Ba3Al2Sn2 (Immm): theory against experiment

Volume
- calculated, DFT-PBEsol: 34.52 Å³/atom
- calculated, r²SCAN+rVV10: 35.52 Å³/atom
- calculated, PET-OMat-S (machine-learned potential): 36.37 Å³/atom
- calculated, PET-MAD-S 1.6 (machine-learned potential): 35.95 Å³/atom
- calculated, DFT (r2SCAN): 36.1 Å³/atom
- calculated, vdW-DF-C09: 34.63 Å³/atom
- calculated, PET-OMAD-S (machine-learned potential): 34.55 Å³/atom
- expt.: 35.41 Å³/atom (diffraction)